Computed values

With r²SCAN, we obtain for delta-niobium mononitride (at a pressure of 7.5 GPa) a volume per atom of 10.8 Å³ per atom. In the lab, NbN (Fm-3m) at ambient pressure shows a volume of 10.52 Å³/atom (diffraction).

Calculations on Ag4Co [P-1, no. 2] with PBEsol yield an electronic DOS in a window of about ±0.4 eV centered on the Fermi energy of 0.842 states/eV per atom and a largest atomic spin magnetic moment of 1.767 μB.

Calculations on BaO6PbTi2 [Pmm2, no. 25] (under uniaxial strain of -1% in the [001] direction) with PBEsol (remark: doubtful) yield a CBM effective mass of 0.67 m_0.

With PBE+U, we obtain for potassium manganese trifluoride (KMnF3) [Imma, no. 74] a formation energy from the elements of -3.04 eV atom⁻¹.

With rVV10, we obtain for tungstic oxide (WO3) [Pm-3m, no. 221] ((110) in-plane biaxial strain of +1.5%) a volume per atom of 14.5 Å³ per atom. In the lab, unstrained WO3 (P21/c) shows a volume of 13.22 Å³/atom (diffraction).

Calculations on lithium nitrate (LiNO3) [R-3c, no. 167] with r²SCAN yield a calculated band gap of 3.58 eV.

Calculations on In2GaP2Sb [P3m1] with PBEsol yield a volume per atom of 26.4 Å³ per atom.

With PBE, we obtain for cadmium(II) sulfide (CdS) [P63/mmc, no. 194] an energy relative to wurtzite of 177.6 meV atom⁻¹.

With optB88-vdW, we obtain for C [Fmmm] (-1% uniaxial strain along [100]) an E_strained − E_unstrained of 2.831 meV atom⁻¹ and a uniaxial stress σ (positive in tension) of -10.28 GPa.

With GW (G₀W₀@PBE), we obtain for rutile hafnium dioxide a calculated band gap of 5.52 eV. When HfO2 (phase not stated) is measured, the band gap is 5.68 eV.

Calculations on Hf2NSe [Pmm2, no. 25] with MS2 yield a formation energy from the elements of -1.18 eV atom⁻¹.

With PBE, we obtain for AlBiFe2O6 [R3] a formation energy from the elements of -1.59 eV atom⁻¹.

Calculations on ordered In0.5Ga0.5Se [R3m, no. 160] (under uniaxial strain of +4.5% in the [1-100] direction) with PBE0@PBE (remark: doubtful: a single step from semilocal orbitals may not be sound here) yield a calculated band gap of 1.01 eV.

With PBEsol, we obtain for ordered Ti0.25Hf0.75O2 [Cmmm, no. 65] a density ρ of 8.320 g cm⁻³, an average nearest-neighbour interatomic distance of 2.012 Å, a cell parameter a of 6.719 Å, a unit-cell parameter b of 6.730 Å, a unit cell dimension c of 6.279 Å and an average of the 6 shortest interatomic distances from the Hf site of 2.070 Å.

With PBEsol, we obtain for Al2GaLu4O12Sc [R3, no. 146] (under uniaxial strain of +1.2% in the [1-100] direction) an E_strained − E_unstrained of 1.130 meV atom⁻¹ and a uniaxial stress σ (positive in tension) of 2.655 GPa.

Calculations on Al2BiP [R3m, no. 160] ((11-20) in-plane biaxial strain of +1.5%) with PBE yield a volume per atom of 27.0 Å³ per atom.

Calculations on NiW2 [Fm-3m, no. 225] with PBE yield a formation energy from the elements of 0.79 eV atom⁻¹.

With PBEsol, we obtain for HfLi8O6 [R-3, no. 148] (at a pressure of 9 GPa) a cell parameter a of 5.303 Å, a unit cell dimension c of 15.00 Å, a density ρ of 4.501 g cm⁻³, an average nearest-neighbour interatomic distance of 1.873 Å, a smallest first-neighbour distance of lithium of 1.818 Å and a longest Li bond length in the first coordination shell of 2.538 Å.

With PET-OMat-S (machine-learned potential), we obtain for AsBiCoRh [P3m1, no. 156] a C44 of 48.54 GPa, an isotropic Poisson ratio (VRH) of 0.382, a polycrystalline longitudinal elastic wave velocity vl of 3.965 km s⁻¹, an aggregate shear-wave velocity VS of 1.736 km s⁻¹ and a Debye temperature from elastic constants of 223.6 K.

With r²SCAN, we obtain for a sheet of Sn4SSe7 a calculated lowest direct band-gap energy E_dir of 1.158 eV.

With PBEsol, we obtain for Mg6PdSb [Amm2, no. 38] a volume per atom of 20.6 Å³ per atom.

Calculations on epsilon-titanium dihydride with RPBE (remark: doubtful: it includes the strain energy of another functional's geometry) yield a formation energy from the elements of -0.40 eV atom⁻¹. Experiment gives TiH2 (I4/mmm) a formation enthalpy of -144.3 kJ/mol (298.15 K).

With r²SCAN, we obtain for C4Hf3Nb3 [P3m1, no. 156] an electronic DOS in a window of about ±0.2 eV centered on the Fermi energy of 0.590 states/eV per atom.

With r²SCAN, we obtain for a sheet of PbO (+2.4% uniaxial strain in its plane, at right angles to a shortest lattice vector) a valence band maximum below the vacuum level of 4.97 eV.